Q: What does HSE06+D3(BJ) give for ZrSe2I2 (C2/m)?
A: The computed VBM–CBM gap is 1.7 eV.

Q: What does HSE06 hybrid DFT give for Cl3FPRb (#1) (remark: without LO-TO splitting)?
A: The ω_max(Γ) is 816 1/cm.

Task: estimate the HSE06 hybrid DFT result for Pt5Sn (#12).
Answer: softest optical mode frequency at q = 0 (negative if unstable) 63.20 1/cm

Task: estimate the DFT-LDA result for GeP4SnZn2 (#82) (shear strain of +3.6% between the [100] and [001] directions).
Answer: computed VBM–CBM gap 0.9 eV

Q: What does BEEF-vdW give for Nb3NiPd2Ti6 (#65) (shear strain of +3.38% between the [100] and [001] directions)?
A: The DOS within ~0.4 eV of EF is 1.095 states/eV per atom, the strain energy is 3.536 meV atom⁻¹ and the shearing stress (τ) is 2.079 GPa.

Q: What does HSE06 hybrid DFT give for Al3Zn (#187)?
A: The softest optical mode frequency at q = 0 (negative if unstable) is 41.67 1/cm.

Task: estimate the rVV10 result for InSSiTe2 (#5) (under 0.5 GPa).
Answer: volume 29 Å3/atom

Q: What does GGA-PBEsol give for PtSc (#63)?
A: The volume is 18 Å3/atom.
In experiments on PtSc (Pm-3m), the volume is 17.45 Å³/atom (diffraction).

Q: What does HSE06 hybrid DFT give for rutile vanadium(IV) oxide (under 4.5 GPa)?
A: The volume is 10 Å3/atom.
In the lab, VO2 (P42/mnm) at ambient pressure shows a volume of 9.77 Å³/atom (diffraction).

Q: What does r2SCAN meta-GGA give for Sc2SnTe (R3m)?
A: The D_calc is 5.326 g/cm³, the average nearest-neighbour interatomic distance is 2.921 Å, the length of lattice vector a is 4.143 Å, the cell parameter along the c axis is 21.16 Å and the ⟨d⟩ from the Sn site to its 6 NNs is 2.894 Å.

Q: What does HSE06 hybrid DFT give for ordered In0.625Al0.375P (#8)?
A: The volume is 24 Å3/atom.

Task: estimate the MS0 result for Al8CoFeMn2 (#139).
Answer: computed VBM–CBM gap 0.0 eV

Q: What does HSE06 hybrid DFT give for V2W3 (R-3m)?
A: The volume is 15 Å3/atom.

Q: What does PET-OMat-S (machine-learned potential) give for Nb3W5 (#229) (remark: without LO-TO splitting)?
A: The ω_max(Γ) is 257 1/cm.

Task: estimate the PET-OMat-S (machine-learned potential) result for CuGa2Pt2 (#164).
Answer: softest optical mode frequency at q = 0 (negative if unstable) 78.18 1/cm

Task: estimate the r2SCAN+rVV10 result for C7Mo2Si2Ti3 (#160) (biaxial ε∥ = -1.5%, (0001) plane).
Answer: volume 12 Å3/atom

Q: What does HSE12 give for Nb3V2 (#69) (remark: doubtful: it relaxed to a cell whose proportions differ from the given one's by over 8%)?
A: The DOS within ~0.4 eV of EF is 0.964 states/eV per atom.

Task: estimate the OFR2 result for CaYCuAg (F-43m) (on the lattice of CaYAuAg).
Answer: DOS within ~0.2 eV of EF 0.735 states/eV per atom and mean magnitude of the group velocity on the Fermi surface 5.327 10⁵ m/s

Task: estimate the HISS result for BrH2La (#166) (under 1.5 GPa).
Answer: computed VBM–CBM gap 3.6 eV

Q: What does GGA-PBEsol give for Rb4HI2Cl (Cmmm)?
A: The volume is 43 Å3/atom.

Q: What does DFT-LDA give for Mo2S3Se2Te3W2 (#6)?
A: The computed VBM–CBM gap is 0.7 eV.

Task: estimate the rev-vdW-DF2 result for Hf2In2N (#166).
Answer: DOS within ~0.2 eV of EF 0.369 states/eV per atom

Task: estimate the HSE06 hybrid DFT result for ordered YGa0.5Al0.5 (#225).
Answer: volume 23 Å3/atom

Q: What does HSE06 hybrid DFT give for Ca2MgSbBi (Cmc21)?
A: The computed VBM–CBM gap is 0.9 eV.

Q: What does r2SCAN meta-GGA give for Cd2Mg2HgZnS6 (Cm)?
A: The electron band mass is 0.21 m₀.

Task: estimate the HSE06 hybrid DFT result for CoGe2Ir (#31) (+1% strain applied along the [010] axis) (remark: doubtful: it relaxed to a cell whose proportions differ from the given one's by over 8%).
Answer: softest optical mode frequency at q = 0 (negative if unstable) 85.25 1/cm

Q: What does AM05 give for ScZrN (P-6m2) (+1.5% biaxial strain in the (11-20) plane)?
A: The DOS within ~0.2 eV of EF is 0.381 states/eV per atom, the strain energy is 5.491 meV atom⁻¹ and the avg. in-plane stress (+ = tension) is 3.917 GPa.

Task: estimate the GAM result for copper dialuminide (CuAl2) (#10).
Answer: DOS within ~0.2 eV of EF 0.280 states/eV per atom, polarization-averaged intraband plasma energy 7.550 eV and mean ρ0 × λ over crystal directions 9.534 10⁻¹⁶ Ω m²

Task: estimate the PET-OMAD-S (machine-learned potential) result for AuPdZn (#107).
Answer: softest optical mode frequency at q = 0 (negative if unstable) 100.4 1/cm

Task: estimate the GGA-PBEsol result for strontium orthoplumbate (Sr2PbO4) (#11).
Answer: computed Eg (direct) 1.572 eV
Experiment gives Sr2PbO4 (Pbam) an optical gap of 1.75 eV (roughly, at room temperature, by diffuse reflectance, on a powder).

Task: estimate the GLLB-SC result for PtSiTi (#216) (under 3 GPa).
Answer: computed VBM–CBM gap 1.5 eV

Task: estimate the r2SCAN meta-GGA result for S8ScY3 (#1).
Answer: ε(0) 12